Simulation summary

monoclinic PrNdSb4 (praseodymium neodymium antimonide) in C2/m / the Hubbard-I limit (on PBEsol, with multiplets scaled to measurement) / Hubbard-I f-ion valence 3 / energy to transfer an electron from the valence band to the f shell (Hubbard-I) 2.7 eV